DFT results

formula	space group	method	atomic volume [A^3/atom]	observed
orthorhombic SrTi2Cr2O9	Pmmn, No. 59	PBE+U	12.5	-
orthorhombic GeSi3O8	Fmm2, No. 42	MACE-MPA-0 (machine-learned potential)	18.8	-
SrZn2Sb2	P-3m1	DFT-PBE	28.0	volume = 27.06 Å³/atom (diffraction)
trigonal Fe3Co2Ni	P-3m1, No. 164	DFT (LDA)	10.6	-